Simulation summary

Compound	Symmetry	System	experimental value	Theory	Remark	Result
stannic oxide	P21, #4	-	SnO2 (tetragonal, P42/mnm): band gap = 3.6 eV	DFT (PBEsol)	-	computed Eg (direct) 2.179 eV
CrAu8	I4/mmm, #139	-	-	HSEsol	-	cell volume per atom 16.8 Å^3/atom
NbIr2	I41/amd, #141	-	-	DFT-LDA	-	electronic density of states near the Fermi level (within about 0.4 eV) 1.182 states/eV per atom
ZnPt5P	P4/mmm	-	-	DFT (r2SCAN)	-	lowest zone-center optical phonon frequency (negative if imaginary) 60.24 cm-1
Ag3SF	R3, #146	-	-	r2SCAN+D3(BJ)	doubtful	direction-averaged optical dielectric constant 6.499; directionally averaged long-wavelength refractive index 2.549
Li2GeSe2Te	Imm2, #44	(001) biaxial strain, ε = -1.5%	-	DFT (r2SCAN)	without LO-TO splitting	highest Γ-point phonon frequency 371 cm-1
NaAgIn2S4	I-4	-	-	PBEsol+D3	-	E_form -0.74 eV per atom
MgAg2GeS4	I-4, #82	-	-	DFT (r2SCAN)	-	computed Eg (direct) 1.737 eV
CdZnO2	Pmn21, #31	-	-	DFT (PBEsol)	-	cell volume per atom 13.7 Å^3/atom
CaTiIr2	P4/mmm, #123	-	-	DFT (r2SCAN)	doubtful	⟨vF⟩ 6.291 10⁵ m/s
dimolybdenum nitride	P-31m, #162	-	Mo2N (I41/amd): volume = 11.76 Å³/atom (diffraction)	PET-OMat-S (machine-learned potential)	-	cell volume per atom 12.3 Å^3/atom
Sr2SiGeO6	Fm-3m	-	-	DFT (PBEsol)	-	lowest zone-center optical phonon frequency (negative if imaginary) 114.4 cm-1; direction-averaged optical dielectric constant 4.314; directionally averaged long-wavelength refractive index 2.077; linear birefringence (e-ray index minus o-ray index) 0.000